PBEsol run on rutile-type O₂Zr, under biaxial strain of -1.5% in the (001) plane finished: volume = 12 Å³/atom; vs experiment: unstrained O2Zr (P21/c): volume = 11.74 Å³/atom (diffraction)
rev-vdW-DF2 run on hexagonal NbTe₄W (P6̄m2) finished: volume = 26 Å³/atom
SevenNet-0 (machine-learned potential) run on orthorhombic CoHf₂Ni₃Si₄ (C222), under biaxial strain of +1.5% in the (001) plane finished: volume = 14 Å³/atom
LDA run on BiIn2GaO6 (R3) finished: volume = 12 Å³/atom
PBEsol run on tetragonal AsNb (I4₁md) finished: volume = 17 Å³/atom; vs experiment: volume = 17.39 Å³/atom (diffraction)
rev-vdW-DF2 run on orthorhombic GaIn₂Sb₃ (Imm2) finished: volume = 34 Å³/atom
PET-OMat-S (machine-learned potential) run on trigonal GaIn₃N₄ (P3m1), under biaxial strain of -1% in the (0001) plane finished: volume = 15 Å³/atom
PBE run on orthorhombic O₄TiV (Pmc2₁), under biaxial strain of -1% in the (001) plane finished: volume = 16 Å³/atom
PBE run on trigonal SZn (P3₁21) finished: volume = 17 Å³/atom; vs experiment: SZn (4-layer polytype, P63mc): volume = 19.81 Å³/atom (diffraction)
PBE run on FeNiHg4 (P6222) finished: volume = 19 Å³/atom
MACE-MPA-0 (machine-learned potential) run on skutterudite CoSb₃, uniaxial [111] strain of +0.5% finished: volume = 24 Å³/atom; vs experiment: unstrained CoSb3 (Im-3): volume = 23.69 Å³/atom (diffraction)
PBEsol run on tetragonal O₂Sc₂Se (I4/mmm) finished: volume = 14 Å³/atom
MACE-MPA-0 (machine-learned potential) run on orthorhombic Co₂InNi (Cmmm) finished: volume = 13 Å³/atom
r2SCAN run on orthorhombic Cd₂SSe (Pmc2₁) finished: volume = 27 Å³/atom
PBEsol run on cubic InMo₄Se₈ (F4̄3m), uniaxial [110] strain of +3% finished: volume = 21 Å³/atom
PBE+D3(BJ) run on orthorhombic Mo₃S₈W (Pmm2) finished: volume = 17 Å³/atom
PBEsol run on Si2N2O (Cmc21), -2% biaxial strain in the (001) plane finished: volume = 12 Å³/atom; vs experiment: unstrained Si2N2O (Cmc21): volume = 11.76 Å³/atom (diffraction)
PBE run on rhombohedral ErLiSe₂ (R3̄m) finished: volume = 23 Å³/atom
rigid-ion Morse (force field) run on orthorhombic BaO₆SrTi₂ (Amm2), uniaxial [001] strain of -1.5% (remark: doubtful) finished: volume = 12 Å³/atom
LDA run on PdAuSb (P4/nmm) finished: volume = 20 Å³/atom
r2SCAN run on orthorhombic CdSSeSn (Amm2), at p = 6 GPa finished: volume = 22 Å³/atom
PET-OMAD-S (machine-learned potential) run on trigonal CNNbTa (P3m1), uniaxial [11̄00] strain of +1% finished: volume = 11 Å³/atom
r2SCAN run on gamma-AlTi (P4/mmm) finished: volume = 16 Å³/atom
PBEsol run on monoclinic HfO₂ finished: volume = 11 Å³/atom; vs experiment: volume = 11.53 Å³/atom (diffraction)